Computed values

GGA-PBEsol run on HgZnS₂ in P3m1, no. 156 finished: a-axis length = 3.948 Å, c = 6.579 Å, ρ = 6.172 g/cc, mean nearest-neighbour distance = 2.378 Å, shortest center-to-vertex distance in the S coordination polyhedron = 2.311 Å, maximum first-shell bond length around sulfur = 2.518 Å
PBE+U run on GdCr₂Cu₄Ge₆ in Cmm2, no. 35 finished: ΔHf = -0.09 eV per atom
GGA-PBEsol run on α-Ga₂O₃ in R3̄c, no. 167 finished: static dielectric constant ε0 = 15.0 [experiment: Ga2O3 (alpha, corundum, R-3c): static permittivity 12.14 (film, in the basal plane, 300 K, infrared ellipsometry with LST relation)]
rev-vdW-DF2 run on LaYAl₄ in F4̄3m, no. 216 finished: atomic volume = 21.5 Å^3/atom
GGA-PBEsol run on Ti₅Nb in Pmm2, no. 25, (001) plane strained biaxially by -2% finished: maximum first-shell bond length around titanium = 3.048 Å, strain along the (001) plane normal = 1.680 %
GGA-PBEsol run on SnGeSe₄ in P4̄2₁m, no. 113 finished: ΔHf = -0.04 eV per atom
HSE run on In₅P₂As₃ in Imm2, no. 44 finished: calculated bandgap = 0.71 eV [experiment: In5P2As3 (alloy, F-43m): band gap 0.79 eV (film, 77 K, photoluminescence)]
GGA-PBEsol run on HfTi₃Si₄ in Pmmm, no. 47 finished: a-axis length = 3.681 Å, b = 4.234 Å, c = 7.619 Å, ρ = 6.075 g/cc, mean nearest-neighbour distance = 2.630 Å, shortest center-to-vertex distance in the Si coordination polyhedron = 2.601 Å
HSE06@PBE run on 2H beta-GaSe, (0001) plane strained biaxially by -1% finished: calculated bandgap = 1.70 eV [experiment: unstrained GaSe (P63/mmc): band gap 2.0 eV]
GGA-PBEsol run on CoSe in P6₃/mmc, no. 194, [0001] axis strained by +1.5%, remaining dimensions unchanged finished: mean nearest-neighbour distance = 2.428 Å, shortest center-to-vertex distance in the Co coordination polyhedron = 2.428 Å, maximum first-shell bond length around cobalt = 2.596 Å
GGA-PBEsol run on PbSi₅Ge₄C₂ in Cm, no. 8 finished: density of electronic states g(E) within roughly 0.4 eV on either side of the Fermi level = 0.130 states/eV per atom
vdW-DF2 run on Ti2HfCN2 in P3m1, +2% biaxial strain in the (0001) plane finished: calculated bandgap = 0.00 eV
PET-OMAD-S (machine-learned potential) run on Mg₂CdWSe₆ in Imm2, no. 44 finished: min. optical phonon freq. at Γ (imag. as negative) = -33.67 cm-1
r²SCAN run on Ni-diopside (CaNiSi₂O₆), +1% [001] uniaxial strain finished: net magnetization = 0.20 Bohr magnetons per atom
GGA-PBEsol run on rock-salt HfN finished: elastic tensor component C44 = 122.5 GPa, Voigt-Reuss-Hill Poisson ratio ν_VRH = 0.259, isotropic aggregate VP = 6.064 km s⁻¹, shear sound speed (polycrystalline) = 3.457 km s⁻¹, elastic Debye temperature θD = 509.5 K [experiment: C44 150 GPa (295 K, neutron scattering), Poisson's ratio 0.25 (cubic), Debye temperature 421 K (B1, calorimetric, computed per mole of metal atoms only, low-temperature specific heat)]
GFN1-xTB (tight binding) run on WMoS₂Se₂ in P3m1, no. 156, (0001) plane strained biaxially by +1% finished: calculated bandgap = 0.82 eV [experiment: WMoS2Se2 (alloy, P63/mmc): optical gap 1.74 eV (nanostructure, UV-Vis absorbance)]